DFT results

GGA-PBEsol run on Al2O6PbSr (P4/mmm), at 16 GPa finished: computed VBM–CBM gap = 0.00 eV
TPSS run on gamma′-Fe4C (Pm-3m) finished: computed VBM–CBM gap = 0.00 eV
HSE06@PBE run on spinel CdGa2O4, +2% uniaxial strain along [110] (remark: doubtful: the k-points may have missed a band edge, or a crossing of bands) finished: computed VBM–CBM gap = 2.95 eV; vs lab value: unstrained CdGa2O4 (Fd-3m): band gap 3.5 eV (powder, diffuse reflectance)
HSE06@PBE run on ZnS (P3m1) finished: computed VBM–CBM gap = 3.17 eV; vs lab value: ZnS (phase not stated): band gap 3.67 eV (bulk)